DFT results

1. PtSeTe in P3m1, Al substituting for Pt, 1 in 9: PBE+D3(BJ) density of states N(E) averaged over approximately EF ± 0.4 eV 0.326 states/eV per atom
2. Pt: PBEsol density of states N(E) averaged over approximately EF ± 0.4 eV 1.494 states/eV per atom, free-carrier plasma energy averaged over all directions 8.876 eV, direction-averaged ρλ 3.454 10⁻¹⁶ Ω m²; vs experimental value: plasma energy 5.15 eV (Drude fit by eye to infrared optical constants)
3. Hf2N6NbZr3 in #10: RPBE density of states N(E) averaged over approximately EF ± 0.4 eV 0.322 states/eV per atom
4. WMoTe4 in P21/m, Sb substituting for Te (site 1 of 4), 12.5% Sb: PBE+D3(BJ) density of states N(E) averaged over approximately EF ± 0.4 eV 0.339 states/eV per atom
5. KNbO6PSr in #216, neutral strontium on the potassium site (Sr(K)), 40-atom simulation cell: PBEsol density of states N(E) averaged over approximately EF ± 0.4 eV 0.427 states/eV per atom
6. L10 NiPt in #123, neutral platinum vacancy (V(Pt)), 32-atom simulation cell: PBEsol density of states N(E) averaged over approximately EF ± 0.4 eV 1.440 states/eV per atom, spin polarization near the Fermi level -42.21 %, net magnetic moment of the simulation cell (spin only) 17.11 μB, highest spin moment of any atom 0.811 μB
7. NiAl2O4 in Fd-3m: PBE (remark: doubtful) density of states N(E) averaged over approximately EF ± 0.4 eV 0.414 states/eV per atom, spin polarization near the Fermi level -99.96 %
8. CSTiW in #187, molybdenum-for-tungsten substitution (Mo(W)), site fraction 1/8: PBEsol density of states N(E) averaged over approximately EF ± 0.4 eV 0.439 states/eV per atom